cubic VGaF₃ in Pm3̄m, #221, +2% biaxial strain in the (001) plane / r2SCAN0 / volume per atom: 14.4 A^3/atom
hexagonal HfPtGe in P6̄2m, #189 / PBEsol / DOS near EF (about ±0.2 eV): 0.361 states/eV per atom / relative total energy (Pnma phase taken as zero): 49.03 meV/atom
triclinic C₁₆H₂Br₂F₁₀N₄ in P1̄, #2, at 4 GPa / HSE06+D3 (remark: doubtful) / electron effective mass: 3.86 m₀
tetragonal CoIr₂Zn in P4mm, #99 / r2SCAN (remark: doubtful) / C44: 157.6 GPa / orbital magnetic moment of the most magnetic element: 0.058 Bohr magnetons / Voigt-Reuss-Hill Poisson ratio ν_VRH: 0.281 / polycrystalline longitudinal sound velocity: 4.787 km/s / polycrystalline transverse sound velocity: 2.641 km/s / elastic Debye temperature θD: 370.8 K
orthorhombic MnIr₂ in Cmcm, #63 / SevenNet-0 (machine-learned potential) (remark: not the ground state; without LO-TO splitting) / highest-frequency Γ mode without LO–TO splitting: 221 cm⁻¹
EuAgAl3 in I4mm / PBEsol / formation energy from the elements: -0.36 eV per atom
orthorhombic C₂Cl₄N₃P in Cmcm, #63, at 1 GPa / HSE06+D3 / largest P–ligand distance in the first coordination shell: 1.607 Å / volume change: -8.605 %
Ba4O3 in R-3m, at 4 GPa / MS2 / DOS near EF (about ±0.2 eV): 0.348 states/eV per atom
alpha-mercury(II) sulfide, +1.5% biaxial strain in the (11-20) plane / HSE06+D3 / volume per atom: 26.0 A^3/atom [experimental value: unstrained HgS (P3221): volume 23.55 Å³/atom (diffraction)]
cubic Cs₂NaCoC₆N₆ in Fm3̄m, #225, +3.6% biaxial strain in the (001) plane / DD-r2SCANH / calculated min. direct gap: 9.955 eV
Pb4Cd2TeSSe4 in C2, +1.6% biaxial strain in the (100) plane / PET-OMAD-S (machine-learned potential) / volume per atom: 27.1 A^3/atom
rhombohedral NiCdF₆ in R3̄, #148, -1% uniaxial strain along [0001] / PBEsol / volume per atom: 12.3 A^3/atom